Calculated properties

[DFT (PBEsol)] rhombohedral ZrSn3S8 (R-3m, No. 166): volume = 23.1 Å³/atom
[DFT-LDA] tetragonal TiRuSi2 (P4/mmm, No. 123): formation energy = -0.51 eV/atom
[r2SCAN meta-GGA] tetragonal Ag3CuNi2Sn2 (P-4m2, No. 115), (001) plane strained biaxially by -1.6%: density of states within about 0.2 eV of the Fermi level = 0.415 states/eV per atom
[PET-OMat-S (machine-learned potential)] TiSiC2 (Cm), +1.6% biaxial strain in the (001) plane: volume = 12.1 Å³/atom
[PBE+D3(BJ)] trigonal Sn2S2SeTe (P3m1, No. 156), under uniaxial strain of -1% in the [0001] direction: mean transverse strain = 0.149 %
[SCAN] In2GaAlAs4 (R3m): theoretical smallest direct gap = 0.233 eV
[DFT (PBE)] orthorhombic TaNbP2 (Imm2, No. 44), under uniaxial strain of -0.5% in the [100] direction: lattice constant a = 3.316 Å, lattice constant b = 3.355 Å, lattice constant c = 11.45 Å, density = 8.756 g/cm³, mean distance to the nearest neighbour = 2.537 Å, shortest distance from Nb to its first shell of neighbours = 2.533 Å
[rev-vdW-DF2] tetragonal CdSnO2 (P4/nmm, No. 129): formation energy = -1.14 eV/atom
[DFT (PBEsol)] hexagonal TaScS2 (P-6m2, No. 187): lowest optical phonon at the zone centre (negative if imaginary) = -70.04 cm⁻¹
[MACE-MPA-0 (machine-learned potential)] CrNbSe4, sheet, +2.4% biaxial strain in its plane: energy relative to the unstrained cell = 5.192 meV/atom, mean in-plane stress, positive in tension = 0.918 N/m
[PET-MAD-S 1.6 (machine-learned potential)] tetragonal KNi2Se2 (I4/mmm, No. 139), (001) plane strained biaxially by -1%: volume = 19.9 Å³/atom; vs measured: unstrained KNi2Se2 (I4/mmm): volume = 20.49 Å³/atom (300 K, diffraction)
[SevenNet-0 (machine-learned potential)] hexagonal AlB2 (P6/mmm, No. 191): volume = 8.6 Å³/atom